compound	space group	theory	calculated VBM–CBM gap [eV]	measured
ZrMgLa2O6	P21/c	HSE06	5.98	-
BaO	P63/mmc	HSE06	3.68	BaO (Fm-3m): band gap = 4.2 eV (single crystal)
Ga2Hf3Ge2SiTe	I-4m2	r²SCAN+rVV10	0.00	-
SnSc15YSi15O56	R-3c	HSE06	5.69	-
SnSrN2	R-3m	HSE06	2.22	-
ordered Ga0.5Al0.5N	P3m1	HSE06	4.24	-
Mn4O10H11F7	P-1	r²SCAN+rVV10	1.19	-
ordered In0.5Al0.5P	Pmn21	HSE06	2.05	In0.5Al0.5P (alloy, F-43m): smallest direct gap = 2.69 eV (film, 5 K)
Ag8Mn7PoF48	P1	r2SCAN	0.80	-
AlZn2CsTe4	C2221	HSEsol	1.92	-
NbMo2O8F	Cc	HSE06+D3	3.37	-
ordered MgIn0.25Ga1.75Te4	P-4	r2SCAN	0.96	-
ordered Ga0.25Al0.75N	Pmn21	HSE06	5.00	Ga0.25Al0.75N (alloy, P63mc): band gap = 5.2 eV (film, doped, 295 K, photoluminescence)
Pb2ZrO4	P42/mbc	HSE06	3.33	-
RhGa3O6	P21/m	HSE06	3.31	-
BaGeSi3O9	P-6c2	HSE06	6.00	-
TaAlCaBaO6	F-43m	G0W0 with spin-orbit coupling	5.74	-
CuZr2Sb3	P-4m2	HSE06	0.00	-
gamma-In2Se3	P61	HSE06	1.95	band gap = 1.81 eV (γ)
Bi3NaSe5	C2/m	HSE06	1.35	-
CdLu2Se4	Fd-3m	DD-r²SCANH with spin-orbit coupling	1.75	-
TiSr2GeO6	P4/mmm	HSE06	3.33	-
ordered K0.5Na0.5SrRu3As3	P4mm	r²SCAN+rVV10	0.00	-
Li2Ag8Be5Ge4SiS20	I-4	DD-RSH-CAM with spin-orbit coupling	3.65	-